Calculated properties

According to PBEsol, Ni<sub>3</sub>Rb<sub>2</sub>S<sub>4</sub> [Fmmm] (-0.75% uniaxial strain along [010]) (remark: without LO-TO splitting) has a maximum zone-center phonon frequency (no LO-TO splitting) of 380 cm⁻¹.
According to GW (G₀W₀@PBE), MgKP [P4/nmm] has a calculated direct band gap of 2.543 eV.
According to SevenNet-0 (machine-learned potential), ScNbFe4 [F-43m] has an isotropic aggregate V<sub>P</sub> of 5.663 km/s, a S-wave velocity of the polycrystalline material of 2.682 km/s and a θ<sub>D</sub>^el of 377.0 K.
At the GFN1-xTB (tight binding) level, In2GaAl2P5 [R3m] shows a volume per atom of 23.3 Å^3/atom.
According to PBE, Al<sub>2</sub>AgNi [R3m] has a ρλ along the c-axis of 11.17 10⁻¹⁶ Ω m².
At the PBE level, potassium niobate [R-3] (remark: doubtful: it includes the strain energy of another functional's geometry) shows a ΔH<sub>f</sub> of -2.55 eV per atom. Experiment gives KNbO3 (orthorhombic perovskite, Amm2) a formation enthalpy of -1336 kJ/mol (powder, 298 K, oxide melt solution calorimetry with thermochemical cycle).
At the LDA level, Ge2Si5C5 [Cm] (at 12 GPa) shows a calculated E<sub>gap</sub> of 0.00 eV.
According to r2SCAN, WMgCd<sub>2</sub>O<sub>6</sub> [I4/m] (remark: without LO-TO splitting) has a maximum zone-center phonon frequency (no LO-TO splitting) of 874 cm⁻¹.
According to LAK, NaAgSc2Te2Se2 [P4/mmm] has a volume per atom of 25.1 Å^3/atom.
According to revTPSS, Nb3AsP2 [Cm] (Cm order with 42% unlike pairs) (remark: doubtful: it includes the strain energy of another functional's geometry) has a ΔH<sub>f</sub> of -0.94 eV per atom.
At the r²SCAN+rVV10 level, PdPtGe [I-4m2] (on the lattice of PtNiGe) shows a D(E) averaged from about 0.2 eV below to about 0.2 eV above E<sub>F</sub> of 0.225 states/eV per atom and an average electron speed at the Fermi level of 11.81 10⁵ m/s.
At the r2SCAN level, WAu [Pm-3m] shows a D(E) averaged from about 0.2 eV below to about 0.2 eV above E<sub>F</sub> of 1.188 states/eV per atom and an average electron speed at the Fermi level of 3.750 10⁵ m/s.
At the PET-OMat-S (machine-learned potential) level, AlScN<sub>2</sub> [Cm] (-1.5% uniaxial strain along [001]) shows an elastic strain energy of 0.447 meV/atom and a σ<sub>uniaxial</sub> (tensile > 0) of -0.712 GPa.
According to PBEsol, A15 vanadium-gallium (at 4 GPa) has a lattice constant a of 4.690 Å, a mass per unit volume of 7.164 g/cc, a ⟨d<sub>NN</sub>⟩ of 2.414 Å, a shortest Ga–neighbor distance in the first coordination shell of 2.622 Å, a maximum distance from Ga to its first-shell neighbors of 2.622 Å and a dilatation ΔV/V of -2.042 %. Measurements on V3Ga (A15, Pm-3n) at ambient pressure find a = 4.816 Å. Measurements on V3Ga (Pm-3n) at ambient pressure find a density of 6.64 g/cm³ (x-ray lattice parameters).
According to PBE+U, Zn<sub>10</sub>Ir<sub>3</sub>Eu<sub>2</sub> [P4/mbm] has a net magnetic moment μ of 0.96 μB/atom.
At the r2SCAN level, Li<sub>3</sub>CsS<sub>2</sub> [P-3m1] shows a volume per atom of 32.3 Å^3/atom.
According to r2SCAN, Hf2TaNbN4 [P-6m2] (P-6m2 order with 20% unlike pairs) has a calculated E<sub>gap</sub> of 0.00 eV.
At the MACE-MPA-0 (machine-learned potential) level, HfZrCa<sub>2</sub>O<sub>6</sub> [P4/mmm] shows a ΔH<sub>f</sub> of -3.31 eV per atom.
According to PBEsol, BiFePb<sub>2</sub>O<sub>6</sub> [Fm-3m] (at 4 GPa) has a lattice constant a of 8.060 Å, a mass per unit volume of 9.834 g/cc, a ⟨d<sub>NN</sub>⟩ of 2.082 Å and an average distance from the Fe site to its 6 nearest neighbors of 1.846 Å.
At the HSE06 level, a sheet of WMoS2Se2 (+3.2% uniaxial strain along a shortest lattice vector, other dimensions held) shows a calculated direct band gap of 1.842 eV.
At the PBEsol level, Al<sub>2</sub>GaAsSb<sub>2</sub> [Imm2] shows a volume per atom of 26.9 Å^3/atom.
At the rev-vdW-DF2 level, Sc<sub>2</sub>YN<sub>3</sub> [Immm] shows a K<sub>0</sub> of 189 GPa.
At the LDA level, Zr<sub>3</sub>HfO<sub>8</sub> [Pmm2] shows a calculated direct band gap of 4.157 eV.
At the PBE level, Te [Pm-3m] shows a volume per atom of 32.7 Å^3/atom. Experiment gives Te (P3121) a volume of 33.94 Å³/atom (diffraction).